Computed values

Compound  Space group  Case  Theory  Remark  Volume per atom [A^3/atom]  lab value
orthorhombic ReAl5  Amm2  -  r2SCAN+rVV10  -  14.7  -
CaZrN2  R-3m  -  WC  -  13.1  -
rhombohedral SnSb2Te4  R-3m  -  rVV10  -  34.1  volume = 31.94 Å³/atom (diffraction)
alpha-titanium  P6_3/mmc  -  PET-OMat-S (machine-learned potential)  -  17.3  volume = 17.64 Å³/atom (diffraction)
tetragonal LaTaAs  P4/nmm  -  SCAN  -  22.6  -
orthorhombic ordered In0.25Al0.75P0.5Sb0.25As0.25  Amm2  at 4.5 GPa  r²SCAN  -  23.0  -
orthorhombic sulfur dioxide  Aea2  -  rVV10  doubtful: two programs disagree under rVV10  17.1  volume = 18.45 Å³/atom (143 K, diffraction)
tetragonal HfTa2Ru3  P4/mmm  -  MACE-MPA-0 (machine-learned potential)  -  16.3  -
trigonal LaY2NO2  P-3m1  -  LDA  -  14.3  -
orthorhombic Hg2Al  Cmmm  -  PBEsol  -  21.1  -
tetragonal V5S4  I4/m  -  PET-OMat-S (machine-learned potential)  -  14.2  volume = 14.47 Å³/atom (diffraction)
tetragonal HfTiTaPd  P4mm  -  SevenNet-0 (machine-learned potential)  doubtful: it relaxed to a cell whose proportions differ from the given one's by over 8%  18.0  -